Simulation summary

Crystal  Space group  Case  Functional  Result  lab value
pyrite-type manganese disulphide  -  -  B3LYP  C33 102 GPa; C44 35.7 GPa; C66 35.7 GPa  -
wolframite-type zinc tungsten oxide  -  geometry optimized with r2SCAN  HISS  calculated lowest direct bandgap 5.20 eV  -
alpha-stannous selenide  -  -  optB88-vdW  C33 34.3 GPa; C44 32.3 GPa; C66 12.2 GPa  -
alpha-dicobalt silicate  -  -  r2SCAN meta-GGA  bulk modulus 152 GPa  bulk modulus = 148.2 GPa (olivine, single crystal, 298 K, adiabatic, Hill average of single-crystal constants, resonance)
layered monoclinic germanium disulphide  -  -  LAK  lattice parameter a 6.851 Å; lattice parameter b 16.422 Å; cell length c 11.693 Å; beta 91.21 deg  a = 6.695, b = 16.037, c = 11.423 Å (monoclinic layered, single crystal, 300 K, single-crystal X-ray diffraction, on the paper's own axes)
rhombohedral TlBiS2 (thallium bismuth disulfide)  #166  -  HSE06 hybrid DFT  calculated lowest direct bandgap 0.98 eV  band gap = 0.4 eV
Heusler Rh2CuSn  -  -  r2SCAN+rVV10  lattice parameter a 6.131 Å  a = 6.146 Å (L21 Heusler, powder, 298 K)
orthorhombic BaFe2Se3  #62  -  r2SCAN meta-GGA  spin moment per Fe atom 3.20 μB  ordered moment = 2.8 μB (orthorhombic Pnma, powder, for Fe, neutron scattering)
C15 YFe2  Fd-3m  -  DFT (PBE)  total magnetic moment per atom 1.06 μ_B/atom  saturation moment per atom = 0.97 μB
cubic cobaltosic oxide  -  -  HSEsol  formation enthalpy -1.51 eV/atom  formation enthalpy = -891 kJ/mol
C15 HfCo2  #227  -  OFR2  lattice parameter a 6.818 Å  a = 6.896 Å (C15, 298 K)
AuSe  C2/m  -  PBE0  calculated lowest direct bandgap 2.59 eV  -